Computed values

Within WC, TaRuS$_4$ (P2$_1$/c) (pressure: 5 GPa) is found to have a calculated energy band gap of 0.00 eV. Within PBEsol, Hg2AsBr (P3m1) (remark: doubtful: it includes the strain energy of another functional's geometry) is found to have a heat of formation of -0.07 eV per atom. ScBiAl$_2$O$_6$ (R3) (under uniaxial strain of -0.8% in the [1$\bar{1}$00] direction) was studied in PBE, where its unit-cell edge length a equals 5.245 Å, its c equals 13.39 Å, its density equals 6.272 g cm⁻³, its ⟨d$_{NN}$⟩ equals 1.967 Å, its minimum first-shell distance around O equals 1.877 Å and its longest O–neighbour distance in the first coordination sphere equals 2.348 Å. MgZnO$_2$ (P3m1) was studied in PBE (remark: doubtful: it includes the strain energy of another functional's geometry), where its E − E(C2/m) equals -37.25 meV/atom. Within MACE-MPA-0 (machine-learned potential), FeCo$_2$NiAl$_8$ (P4/mmm) (pressure: 4 GPa) is found to have a V/N of 14.6 Å3/atom. Al$_2$TeSe (R3m) was studied in r2SCAN+D3(BJ), where its calculated lowest direct bandgap equals 1.852 eV. titanium mononitride (under uniaxial strain of -1.5% in the [001] direction) was studied in PET-OMat-S (machine-learned potential), where its V/N equals 9.5 Å3/atom. When unstrained TiN (Fm-3m) is measured, the volume is 9.49 Å³/atom (diffraction). Within HSE06@PBE, a free-standing 2D crystal of antimony(III) sulfide (uniaxial ε = -0.8% along the shortest lattice translation) is found to have a calculated energy band gap of 1.23 eV. Within vdW-DF-C09, TiO2-II (Pbcn) (-0.5% uniaxial strain along [001]) is found to have a frequency of the lowest Γ-point optical mode (negative values denote imaginary frequencies) of 154.0 cm^-1. Within revPBE, half-Heusler DyPtBi (remark: not the ground state) is found to have a density of states N(E) averaged over approximately E$_F$ ± 0.2 eV of 5.341 states/eV per atom, a mean magnitude of the group velocity on the Fermi surface of 0.287 10⁵ m/s, a DOS spin polarization near E$_F$ of -96.64 % and a maximum local spin moment of 4.772 μB. Within Stillinger-Weber (force field), a sheet of W2MoTe2SSe3 (+1.5% biaxial strain in its plane) is found to have a strain energy per atom of 5.731 meV/atom and an average in-plane stress σ$_{2D}$ (+ tensile, − compressive) of 1.820 N/m. Within MACE-MPA-0 (machine-learned potential), Li2CdSnGa2 (R3m) is found to have a K$_0$ of 35 GPa. Co2InBi (P21) (at 4 GPa) was studied in PBEsol (remark: doubtful), where its density of states N(E) averaged over approximately E$_F$ ± 0.2 eV equals 0.691 states/eV per atom. Within PBEsol, Li4TaCo3O8 (R-3m) (-4.5% uniaxial strain along [0001]) (remark: doubtful) is found to have a strain energy per atom of 11.86 meV/atom. Within HSE06+D3(BJ), InAl2P2As (P3m1) is found to have a calculated lowest direct bandgap of 2.485 eV. Within r²SCAN, GeSi$_{11}$ (Cm) ((001) in-plane biaxial strain of +3.6%, no out-of-plane cell relaxation) is found to have a calculated energy band gap of 0.58 eV.